Calculated properties

Calculations on TiRu$_{2}$RhAl$_{2}$ (Cmmm, no. 65) (+2.4% uniaxial strain along [010]) with r2SCAN (remark: without LO-TO splitting) yield a highest-frequency Γ mode without LO–TO splitting of 341 cm-1.
Calculations on Na$_{2}$Ga$_{2}$SeTe$_{3}$ (C2, no. 5) with SevenNet-l3i5 (machine-learned potential) (remark: without LO-TO splitting) yield a highest-frequency Γ mode without LO–TO splitting of 222 cm-1.
With PBEsol, we obtain for Nb$_{5}$Mo (Cmmm, no. 65) (-2.4% uniaxial strain along [010]) (remark: without LO-TO splitting) a highest-frequency Γ mode without LO–TO splitting of 239 cm-1.
Measurements on ZnS (F-43m) find a highest zone-centre phonon of 277.5 cm⁻¹ (16 K, Raman scattering). Calculations on wurtzite zinc monosulfide (P6$_{3}$mc, no. 186) with vdW-DF3-opt2 (remark: without LO-TO splitting) yield a highest-frequency Γ mode without LO–TO splitting of 333 cm-1.
With PBEsol, we obtain for BaSrCu$_{2}$Ga$_{2}$ (P-3m1, no. 164) (remark: without LO-TO splitting) a highest-frequency Γ mode without LO–TO splitting of 185 cm-1.
With PBEsol, we obtain for BaFe$_{2}$PAs (I4mm, no. 107) (+0.75% uniaxial strain along [100]) (remark: without LO-TO splitting) a highest-frequency Γ mode without LO–TO splitting of 421 cm-1.
Calculations on MoTeS$_{4}$ (P2/m, no. 10) with rVV10 (remark: doubtful: it relaxed to a cell whose proportions differ from the given one's by over 8%; without LO-TO splitting) yield a highest-frequency Γ mode without LO–TO splitting of 302 cm-1.
Calculations on PbBrI (R-3m, no. 166) (-2% biaxial strain in the (0001) plane) with HSE06+D3 (remark: without LO-TO splitting) yield a highest-frequency Γ mode without LO–TO splitting of 138 cm-1.
Calculations on CsKCd2SPo2 (Cm) (+3.6% biaxial strain in the (001) plane) with HSE06 (remark: without LO-TO splitting) yield a highest-frequency Γ mode without LO–TO splitting of 287 cm-1.
Calculations on Ti$_{6}$Nb$_{4}$CoPd (I4/mmm, no. 139) (+1% biaxial strain in the (110) plane) with PBEsol (remark: without LO-TO splitting) yield a highest-frequency Γ mode without LO–TO splitting of 267 cm-1.
Calculations on Rh$_{3}$Al$_{5}$ (Cmm2, no. 35) with PBEsol (remark: without LO-TO splitting) yield a highest-frequency Γ mode without LO–TO splitting of 413 cm-1.
Calculations on SrSnO3 (Imma) (+1.5% shear strain between [010] and [100]) with PBEsol (remark: without LO-TO splitting) yield a highest-frequency Γ mode without LO–TO splitting of 729 cm-1.
Calculations on marcasite-type iron diselenide (Pnnm, no. 58) (+2% biaxial strain in the (010) plane) with r2SCAN (remark: without LO-TO splitting) yield a highest-frequency Γ mode without LO–TO splitting of 308 cm-1.
Calculations on SrAl2O4 (Pnma) with r2SCAN (remark: without LO-TO splitting) yield a highest-frequency Γ mode without LO–TO splitting of 775 cm-1.
With MACE-MPA-0+D3(BJ) (machine-learned potential), we obtain for BiSbOS$_{2}$ (P4/nmm, no. 129) (remark: without LO-TO splitting) a highest-frequency Γ mode without LO–TO splitting of 511 cm-1.
With PBEsol, we obtain for B$_{5}$AlP$_{4}$As$_{2}$ (P3m1, no. 156) (remark: without LO-TO splitting) a highest-frequency Γ mode without LO–TO splitting of 856 cm-1.
With rigid-ion Morse (force field), we obtain for spinel nickel orthogermanate (-1% biaxial strain in the (001) plane) (remark: without LO-TO splitting) a highest-frequency Γ mode without LO–TO splitting of 902 cm-1.
Calculations on Cu$_{3}$Si (tricopper silicide) (Pm-3m, no. 221) (on the lattice of Cu3Ge) with r2SCAN (remark: without LO-TO splitting) yield a highest-frequency Γ mode without LO–TO splitting of 238 cm-1.
With MACE-MPA-0 (machine-learned potential), we obtain for SrBi$_{2}$Al$_{2}$O$_{7}$ (R32, no. 155) (remark: without LO-TO splitting) a highest-frequency Γ mode without LO–TO splitting of 852 cm-1.
With HSE06, we obtain for GaAuBi2 (R3m) (at 3 GPa) (remark: without LO-TO splitting) a highest-frequency Γ mode without LO–TO splitting of 189 cm-1.
Calculations on B$_{4}$P$_{2}$AsSb (R3m, no. 160) with PBEsol (remark: without LO-TO splitting) yield a highest-frequency Γ mode without LO–TO splitting of 796 cm-1.
Calculations on Heusler MnCo$_{2}$Ge (-0.8% uniaxial strain along [111]) with r2SCAN (remark: without LO-TO splitting) yield a highest-frequency Γ mode without LO–TO splitting of 291 cm-1.
Calculations on Mg$_{3}$CdSe$_{4}$ (P-4m2, no. 115) with PET-OMAD-S (machine-learned potential) (remark: without LO-TO splitting) yield a highest-frequency Γ mode without LO–TO splitting of 311 cm-1.
With HSEsol, we obtain for Al$_{4}$Sb$_{3}$As (R-3m, no. 166) (at 6 GPa) (remark: without LO-TO splitting) a highest-frequency Γ mode without LO–TO splitting of 320 cm-1.
With PBEsol, we obtain for RbKPtF$_{6}$ (P312, no. 149) (remark: without LO-TO splitting) a highest-frequency Γ mode without LO–TO splitting of 573 cm-1.
Calculations on In$_{4}$PAs$_{3}$ (I-42m, no. 121) with PET-OMAD-S (machine-learned potential) (remark: without LO-TO splitting) yield a highest-frequency Γ mode without LO–TO splitting of 304 cm-1.
With GFN1-xTB (tight binding), we obtain for SnSi$_{7}$ (Cm, no. 8) (+0.8% biaxial strain in the (001) plane) (remark: without LO-TO splitting) a highest-frequency Γ mode without LO–TO splitting of 463 cm-1.
Calculations on TiRh$_{2}$ (Cmmm, no. 65) with PBEsol (remark: without LO-TO splitting) yield a highest-frequency Γ mode without LO–TO splitting of 282 cm-1.
Calculations on In2AlP2As (P-3m1) with PET-OMat-S (machine-learned potential) (remark: without LO-TO splitting) yield a highest-frequency Γ mode without LO–TO splitting of 243 cm-1.
Calculations on BaEu$_{4}$La (P4/mmm, no. 123) with HSEsol (remark: without LO-TO splitting) yield a highest-frequency Γ mode without LO–TO splitting of 77 cm-1.
Calculations on CSi3 (C2/m) with r2SCAN (remark: without LO-TO splitting) yield a highest-frequency Γ mode without LO–TO splitting of 794 cm-1.
In experiments on unstrained SiO2 (rutile (stishovite), P42/mnm), the highest zone-centre phonon is 967 cm⁻¹ (Raman scattering). Calculations on moganite (silicon(IV) oxide) (+3% biaxial strain in the (100) plane, other dimensions held) with PBEsol (remark: without LO-TO splitting) yield a highest-frequency Γ mode without LO–TO splitting of 1178 cm-1.